Simulation summary

In₅GaAs₂Bi₄ (#5) by r2SCAN+SOC => density of states within about 0.4 eV of the Fermi level 0.095 states/eV per atom
AgAuSr (#2) by HISS => density of states within about 0.4 eV of the Fermi level 0.306 states/eV per atom
Sr4NiPtCu2P4 (Imm2) by WC (remark: doubtful) => density of states within about 0.4 eV of the Fermi level 0.341 states/eV per atom
Ga₆N₂P₃As (#156), +3% biaxial strain in the (0001) plane, other dimensions held by HISS => density of states within about 0.4 eV of the Fermi level 0.023 states/eV per atom, energy relative to the unstrained cell 23.70 meV/atom, mean in-plane stress, positive in tension 6.860 GPa
MoW₄NbC₆ (#187) by HSE06 => density of states within about 0.4 eV of the Fermi level 0.207 states/eV per atom
A15 Mo3Sn (Pm-3n) by LDA => density of states within about 0.4 eV of the Fermi level 0.566 states/eV per atom
SnAu₂SrBa (#5) by rev-vdW-DF2 => density of states within about 0.4 eV of the Fermi level 0.401 states/eV per atom
Mo₃Ta₂HfC₆ (#123) by LDA => density of states within about 0.4 eV of the Fermi level 0.454 states/eV per atom
Pb₂GeSn (#166) by GGA-PBEsol => density of states within about 0.4 eV of the Fermi level 0.227 states/eV per atom
V₂MnO₄ (#227), on the lattice of ZnV2O4 by r²SCAN => density of states within about 0.4 eV of the Fermi level 0.563 states/eV per atom, spin polarisation near the Fermi level 97.78 %, largest spin moment on one atom 4.091 μB [experimental value: V2MnO4 (Fd-3m): ordered moment = 4.2 μB (for Mn, roughly, at 5 K, by neutron diffraction, on a powder)]
CrVMoNbC₂ (#99) by HSE06 => density of states within about 0.4 eV of the Fermi level 0.433 states/eV per atom, energy of mixing from NbMoCr2C2 and NbMoV2C2 in the P4mm structure -38.16 meV/atom
Zr4TiNbN6 (P3m1) by r2SCAN-L => density of states within about 0.4 eV of the Fermi level 0.373 states/eV per atom